Simulation summary

r²SCAN+rVV10 run on La9C48O8 (space group P-3m1) finished: elongation of the equilibrium shape = 1, flatness of the equilibrium shape = 8.17, share of the equilibrium shape on its main form of face = 74 %, mean surface energy of the equilibrium shape = 0.68 J/m², sphericity of the equilibrium shape = 0.50
r²SCAN run on lead zirconate (space group Pnma) finished: volume = 14 Å³ per atom; vs experimental value: PbZrO3 (Pbam): volume = 14.25 Å³/atom (300 K, diffraction)
r²SCAN run on FeRhIrGe (space group I-4m2) finished: volume = 14 Å³ per atom
HSE06 run on Ca3PbSnAs2Se2 (space group P-3m1) finished: theoretical least direct gap = 0.69 eV
r²SCAN+U run on lithium iron(III) oxide (space group Pnma) finished: largest atomic moment = 3.95 μB, magnetisation = 0.00 T, lead of parallel spins over the best other order = -125 meV per magnetic atom; vs experimental value: LiFeO2 (tetragonal, I41/amd): ordered moment = 4.5 μB (for Fe, 77 K)
HSE06 run on HfPtSn (space group F-43m) finished: theoretical least direct gap = 2.46 eV, theoretical band gap with spin-orbit coupling = 1.12 eV
HSE06, with the vacuum from r²SCAN+rVV10 run on (001) mercury(II) iodide nitrate surface (space group Pnma) finished: ionisation energy by HSE06 = 7.44 eV, electron affinity by HSE06 at the most stable face = 3.76 eV
r²SCAN+rVV10 run on TcCd7As16 (space group I222) finished: shear modulus = 18 GPa, Young's modulus = 49 GPa
r²SCAN+U run on MnP2O7 (space group Cmcm) finished: formation energy = -2.2 eV per atom
r²SCAN run on Y7InN7 (space group P4/mmm) finished: volume = 16 Å³ per atom
r²SCAN run on (110) Cd2Al2O5 surface (space group Ima2) (remark: may be polar) finished: surface energy = 2.0 J/m²
r²SCAN run on TmCu3I3Cl3 (space group P-31m) finished: shear modulus = 6 GPa, Young's modulus = 17 GPa
HSE06 run on Tb2GaAlO6 (space group P2_1/c) (remark: without LO-TO splitting) finished: highest zone-center phonon = 715 cm⁻¹
r²SCAN run on D019 NbCo3 finished: density = 9.28 g/cm³, energy above competing phases = 40 meV/atom, cohesive energy = 5.18 eV/atom, states at Fermi level = 0.63 per eV per atom
r²SCAN+rVV10 run on Sr2SF2 (space group P-3m1) finished: formation energy = -3.5 eV per atom
r²SCAN run on La2Zr2O5SeS (space group I4mm) finished: density = 5.33 g/cm³, energy above competing phases = 12 meV/atom, cohesive energy = 6.91 eV/atom
r²SCAN run on ordered Zr0.5Ti0.5Al3 (space group P4/mmm) finished: shear modulus = 94 GPa, Young's modulus = 221 GPa
r²SCAN run on Ti16NbRu15 (space group Fm-3m) finished: bulk modulus = 223 GPa
r²SCAN run on VMn8Si2B9 (space group Cmcm) finished: volume = 9 Å³ per atom
r²SCAN run on antifluorite lithium oxide finished: magnetic moment = 0.0 μB per atom
G0W0@r²SCAN, with the vacuum from r²SCAN run on BaTh2(CN2)2N2 (space group R-3m), (01-15) surface finished: ionisation energy by G0W0 at the most stable face = 4.26 eV, electron affinity by G0W0 = 1.17 eV
PBEsol run on hexagonal InGaO3 (space group P6_3/mmc) finished: formation energy = -1.8 eV per atom
HSE06 run on Hg3Ge17 (space group Fd-3m) finished: theoretical band gap = 0.6 eV
r²SCAN run on Cs2Ir5O10 (space group P-1) finished: elongation of the equilibrium shape = 1.01, flatness of the equilibrium shape = 3.05, share of the equilibrium shape on its main form of face = 56 %, mean surface energy of the equilibrium shape = 0.57 J/m², formation energy of a 5 nm particle = -0.889 eV per atom, sphericity of the equilibrium shape = 0.75